First-principles data

HSE predicts that WPtAg [P4/nmm] (+1.2% equibiaxial strain in (001)) has a lowest optical phonon at the zone centre (negative if imaginary) of 27.80 cm⁻¹. HSE predicts that LuPt2Si2 [I4/mmm] has a calculated band gap of 0.0 eV. LDA gives VTaCSe2 [P3m1] (-0.75% equibiaxial strain in (11-20)) a calculated band gap of 0.0 eV. r²SCAN predicts that WGe2 [I4/mmm] has an elastic constant C13 of 93.03 GPa, an elastic constant C33 of 404.7 GPa, an elastic constant C44 of 158.7 GPa, a Poisson's ratio (Hill average) of 0.187, a longitudinal speed of sound in a polycrystal of 5.695 km/s and a transverse speed of sound in a polycrystal of 3.533 km/s. MACE-MPA-0+D3(BJ) (machine-learned potential) predicts that Lu2BiSbO6 [R3] has a formation energy of -2.7 eV/atom. BEEF-vdW predicts that Hf3Sb [Pm-3m] has a volume of 22 Å³/atom. GGA-PBEsol gives Sr2RuH6 [Fm-3m] (+3% equibiaxial strain in (001)) a lowest optical phonon at the zone centre (negative if imaginary) of 120.9 cm⁻¹, a mean electronic relative permittivity of 4.391, a long-wavelength refractive index (mean over directions) of 2.095 and a birefringence (extraordinary less ordinary index) of -0.011. MS-PBEl predicts that MgCu2Ga2S5 [Cm] has a calculated band gap of 0.7 eV. PET-OMat-S (machine-learned potential) gives YSc2Pd3 [P4/mmm] a formation energy of -0.9 eV/atom. WC predicts that HfCuRhIn [F-43m] has a density of states within about 0.2 eV of the Fermi level of 0.606 states/eV per atom and a mean Fermi velocity of 4.228 10⁵ m/s. r²SCAN gives LaPtIn3 [I4mm] a density of states within about 0.2 eV of the Fermi level of 0.457 states/eV per atom. r²SCAN gives GaAl3PN3 [Pm] a density of 3.688 g/cm³, a mean distance to the nearest neighbour of 1.964 Å, a lattice constant a of 4.581 Å, a lattice constant b of 3.292 Å, a lattice constant c of 6.676 Å and a β of the conventional cell of 90.50 °. HSE06+D3 gives Lu2S2BrI [Pmm2] a lattice constant a of 4.022 Å, a lattice constant b of 5.262 Å, a lattice constant c of 8.866 Å, a density of 5.494 g/cm³ and a mean distance to the nearest neighbour of 2.734 Å. r²SCAN gives Na2HgSiS2Se2 [Fmm2] a volume of 26 Å³/atom. PET-OMAD-S+D3(BJ) (machine-learned potential) gives CS2 [Cmce] (under 1.5 GPa) (remark: doubtful: it relaxed to a cell whose proportions differ from the given one's by over 8%; without LO-TO splitting) a highest zone-center phonon frequency of 1551 cm-1. As measured, CS2 (Cmce) at ambient pressure has a highest zone-centre phonon of 1530 cm⁻¹ (ATR infrared). r²SCAN predicts that Zr4GaN3 [Pm-3m] has a lowest optical phonon at the zone centre (negative if imaginary) of 117.0 cm⁻¹. GGA-PBEsol gives FrCs4HBr4 [I4/m] (+3% strain along the [100] axis, no transverse cell relaxation) an energy relative to the unstrained cell of 2.635 meV/atom and a uniaxial stress, positive in tension of 0.596 GPa. r²SCAN predicts that MgTiRuIr [F-43m] has a lowest optical phonon at the zone centre (negative if imaginary) of 162.8 cm⁻¹. HSE06+D3 predicts that ordered GaTe0.5S0.5 [P6_3mc] (under 2 GPa) (remark: without LO-TO splitting) has a highest zone-center phonon frequency of 327 cm-1. AM05 gives NbCoGa2 [P4/mmm] (uniaxial strain ∥ [100]: -3%) a calculated band gap of 0.0 eV. r²SCAN gives Ti4AlSiC2 [P-6m2] a resistivity from phonons at 300 K (in the basal plane) of 16.71 μΩ cm, a resistivity from phonons at 300 K (along c) of 29.15 μΩ cm, an electron-phonon coupling constant λ of 0.249 and an electrons' mean free path at 300 K of 9.393 nm. r2SCAN+rVV10 gives ordered Ta0.5Nb0.5Cr2 [I-4m2] (remark: doubtful: it includes the strain energy of another functional's geometry) an energy of mixing from TaCr2 and NbCr2 in the Fd-3m structure of 0.702 meV/atom. GLLB-SC predicts that Sr2HfS4 [I4/mmm] (on the lattice of Ba2HfS4) has a calculated smallest direct gap of 2.273 eV. HSE predicts that LaScCS [R3m] has a formation energy of -1.3 eV/atom. rev-vdW-DF2 gives zinc-blende GaSb [F-43m] (+2.4% shear strain between [001] and [110]) a lowest optical phonon at the zone centre (negative if imaginary) of 210.7 cm⁻¹. GGA-PBEsol gives NaAuBaTeSe [P2] a mean electronic relative permittivity of 6.289 and a long-wavelength refractive index (mean over directions) of 2.508. GGA-PBEsol gives Ag3AuSe2 [R32] a lowest optical phonon at the zone centre (negative if imaginary) of 21.21 cm⁻¹. PET-OMat-S (machine-learned potential) predicts that Ca2ZnSn [P4/mmm] (remark: without LO-TO splitting) has a highest zone-center phonon frequency of 195 cm-1. N12 predicts that ordered Sn0.625Si0.375 [Amm2] has a formation energy of 0.2 eV/atom. GGA-PBEsol predicts that Ba2SiS4 [P21/m] has an elastic Debye temperature of 241.5 K. GGA-PBEsol predicts that ScZn2SbO6 [R3] has an elastic constant C13 of 120.5 GPa, an elastic constant C33 of 253.0 GPa, an elastic constant C44 of 73.98 GPa, a Poisson's ratio (Hill average) of 0.313, a longitudinal speed of sound in a polycrystal of 6.948 km/s and a transverse speed of sound in a polycrystal of 3.622 km/s. GGA-PBEsol gives AgGa3As2Se2 [P-4m2] a lowest optical phonon at the zone centre (negative if imaginary) of 33.00 cm⁻¹.